Formula & Space group & Functional & Calculated energy gap [eV] & lab value \\
\hline
tetragonal Mg2ZnN2 & I4/mmm, tetragonal & evGW0 & 3.4 & - \\
rhombohedral Ga3AlO6 & R-3, rhombohedral & HSE06 & 4.8 & Al0.5Ga1.5O3 (alloy, monoclinic beta, C2/m): band gap 5.15 eV (film, XPS energy loss onset) \\
tetragonal Li3Be3As2P & P4/nmm, tetragonal & HSE06 & 1.4 & - \\
tetragonal TlAlSe2 & I4/mcm, tetragonal & HSE06 & 1.0 & - \\
trigonal HgSe4 & P3_121, trigonal & HSE06 & 1.8 & - \\
tetragonal HgZn10Tl & I4_1/amd, tetragonal & PBEsol & 0.0 & - \\
orthorhombic KHg2AlTe4 & C222_1, orthorhombic & HSE06 & 1.0 & - \\
monoclinic LiCu3HfTiO6 & C2, monoclinic & HSE06 & 2.8 & - \\
tetragonal Be5Se4S & I-4m2, tetragonal & HSE06 & 3.5 & - \\
tetragonal CrGeRuO6 & P4_2nm, tetragonal & r²SCANh & 1.0 & - \\
tetragonal SnGe2Si & I-42d, tetragonal & HSE06 & 1.0 & - \\
tetragonal K2Cu4O3 & I-4m2, tetragonal & HSEsol & 2.5 & - \\
Ti2IrCuGe2 & I-42d & HSE06 & 0.5 & - \\
orthorhombic CdInGaSnP4 & P222, orthorhombic & HSE06 & 1.1 & - \\
triclinic RuMo2Se4 & P-1, triclinic & G0W0 with spin-orbit coupling & 0.9 & RuMo2Se4 (Chevrel phase, R-3): band gap 1.3 eV \\
alpha-SrBr2 & - & G0W0 with spin-orbit coupling & 6.8 & - \\